* BiCuOTe in P4/nmm: r2SCAN meta-GGA enthalpy of formation -0.60 eV/atom
* NaAl5Ti2O12 in Pbam: HSE06 hybrid DFT enthalpy of formation -3.09 eV/atom
* VTe2 in C2/m: r2SCAN+rVV10 enthalpy of formation -0.45 eV/atom
* ordered TaTe0.5S1.5 in P2_1/m: r2SCAN meta-GGA enthalpy of formation -0.99 eV/atom
* Ti4Fe4Si7 in I4/mmm: r2SCAN meta-GGA enthalpy of formation -0.59 eV/atom
* Zn8HfTi7F48 in R-3: r2SCAN0 enthalpy of formation -3.45 eV/atom
* NaGdTi2O6 in Pmn21: r2SCAN+U enthalpy of formation -3.30 eV/atom
* rock salt ThN in Fm-3m: r2SCAN meta-GGA enthalpy of formation -1.73 eV/atom; vs observed: formation enthalpy -391.2 kJ/mol (298.15 K, National Bureau of Standards selected value)
* TbAgAl2 in Cmcm: r2SCAN meta-GGA enthalpy of formation -0.44 eV/atom
* Mg15CrS16 in I4/mmm: r2SCANh enthalpy of formation -1.66 eV/atom
* Bi2SeS2 in Pnma: r2SCAN meta-GGA enthalpy of formation -0.42 eV/atom
* ZrWSi in Pnma: DFT (PBEsol) enthalpy of formation -0.70 eV/atom
* α-SeO2: r2SCAN+rVV10 enthalpy of formation -0.75 eV/atom; vs observed: formation enthalpy -230 kJ/mol (298 K)
* Gd4O4(BO3)Cl in P21/c: r2SCAN meta-GGA enthalpy of formation -3.50 eV/atom
* SrRh2SnSb in P4/nmm: r2SCAN meta-GGA enthalpy of formation -0.75 eV/atom
* YHf4N5 in I4/m: r2SCAN meta-GGA enthalpy of formation -1.89 eV/atom
* V15CoC8 in Cm: r2SCAN meta-GGA enthalpy of formation -0.49 eV/atom
* Fe3CoGa in Cm: r2SCAN meta-GGA enthalpy of formation -0.12 eV/atom
* WCr2 in Fd-3m: r2SCAN meta-GGA enthalpy of formation 0.27 eV/atom
* Ba6Zn7F26 in C2/m: r2SCAN+rVV10 enthalpy of formation -3.40 eV/atom
* V2Mn3Al in Cmmm: r2SCAN meta-GGA enthalpy of formation -0.31 eV/atom
* Ti3Be2 in P4/mbm, treated as non-magnetic: r2SCAN meta-GGA enthalpy of formation 0.01 eV/atom
* Fe2CoB2 in P4/mbm: r2SCAN meta-GGA enthalpy of formation -0.24 eV/atom
* CaCu in Pnma: r2SCAN+rVV10 enthalpy of formation -0.08 eV/atom
* Ti2TaSn in Fm-3m: r2SCAN meta-GGA enthalpy of formation -0.21 eV/atom
* zircon-type YCrO4: HSE06 hybrid DFT enthalpy of formation -2.59 eV/atom
* KZnSb in P6_3/mmc: HSE06 hybrid DFT enthalpy of formation -0.49 eV/atom
* Cr2C in Pnnm: r2SCAN meta-GGA enthalpy of formation 0.01 eV/atom
* SrCd23Be6Se30 in P1: HSEsol enthalpy of formation -0.79 eV/atom
* ZrTe in P-6m2: DFT (PBEsol) enthalpy of formation -0.99 eV/atom
* MgBe2As2 in P-3m1: r2SCAN+rVV10 enthalpy of formation -0.45 eV/atom
* BaAu2S2 in I4_1/amd: r2SCAN meta-GGA enthalpy of formation -1.10 eV/atom